Simulation summary

MgPt3Cu2 (Cmmm), neutral Mg vacancy, Mg-rich by r²SCAN => formation enthalpy 3.23 eV
Cr6C5 (C2/m), (131) slab, slab: large by learned potential, on a structure that it relaxed and DFT didn't => N adsorption energy from a machine-learned potential (geometry optimized with that potential, not DFT) -0.41 eV, O adsorption energy from a machine-learned potential (geometry optimized with that potential, not DFT) 0.13 eV, E_ads(N) − E_ads(O) from an MLIP (MLIP-relaxed structure, no DFT relaxation) -0.54 eV
BaPtAu2Ga4 (P4/mmm) by GGA-PBEsol => theoretical density 10.22 g/cm³, electronic DOS g(E_F) 0.41 per eV per atom
MnUO4 (Imma) by r²SCAN+U => bulk modulus K 91 GPa
rock-salt HfN by r²SCAN+rVV10 => elastic shear modulus 169 GPa, Young's modulus 425 GPa; vs measured: shear modulus = 202 GPa (cubic), Young's modulus = 464 GPa (NaCl type)
RbTaNb2O8 (P1) by r²SCAN+rVV10 => net magnetic moment μ 0.00 Bohr magnetons per atom
Ba2Cu3CoS4 (C222) by GGA-PBEsol => formation enthalpy -0.91 eV/atom
BaSe3S4 (P-1) by HSE => theoretical minimum direct band gap 2.20 eV
K2LiGdH6 (Fm-3m) by r²SCAN+U ΔSCF, scaled to measurement (remark: in a strongly distorted host) => estimated lowest 4f→5d absorption energy of Ce³⁺ 2.16 eV
Ag3Al5S9 (C2), (001) surface by r²SCAN+rVV10 => E_vac − E_VBM 6.10 eV
Sr2Nb2O7 (P2_1) by r²SCAN => surface energy weighted by Wulff facet area fractions 0.75 J/m², surface area fraction of the dominant form on the equilibrium crystal shape 51 %, Wulff shape flatness 1.88
Ac5AgS4 (P4/mmm), (110) slab by r²SCAN+rVV10 => electron work function 2.35 eV
TiVO4 (P-42_1m) by r²SCAN+U => formation enthalpy -2.86 eV/atom
NaAl2TaN4 (P-3m1) by r²SCAN+rVV10 => surface area fraction of the dominant form on the equilibrium crystal shape 37 %, elongation of the equilibrium crystal shape 1, E_form (5 nm NP) -1.120 eV/atom
MgTe (P42/mnm) by r²SCAN+rVV10 => net magnetic moment μ 0.00 Bohr magnetons per atom
CdSc4Hf(AsO4)6 (Imm2) by r²SCAN => average volume per atom 11.8 Å3/atom
In2Hf3N4 (P-3m1) by r²SCAN => average volume per atom 16.6 Å3/atom
Zn9Se8Cl2 (P-4m2), (001) slab, against: water by r²SCAN+rVV10 => semilocal ionisation potential IP = E_vac − E_V 6.60 eV, electron affinity E_ea calculated with a semilocal XC functional 4.57 eV
Sc2Ti3B2C4 (P6_3/mmc), (10-10) slab by r²SCAN => E_surf 2.70 J/m²
RbHf5Zr2N8 (P-6m2) by r²SCAN => bulk modulus K 204 GPa
InAlP2 (I-42d) by a search for surface states (r²SCAN) (remark: may differ on a face or cut of like energy) => theoretical energy range of the band gap covered by surface states 0.32 eV, theoretical intrusion of filled surface bands into the bulk gap 0.00 eV, theoretical intrusion of empty surface bands into the bulk gap 0.32 eV
Sr3SiO5 (I4/mcm) by r²SCAN => average volume per atom 14.2 Å3/atom; vs measured: Sr3SiO5 (P4/ncc): volume = 14.32 Å³/atom (diffraction)
AgCd3Te4 (I-42m) by r²SCAN+rVV10 => formation enthalpy -0.33 eV/atom
InGa7O12 (P-1) by r²SCANh => theoretical E_gap with SO coupling 3.78 eV, theoretical density 6.09 g/cm³, E_hull (compound itself excluded from the hull) 7 meV atom⁻¹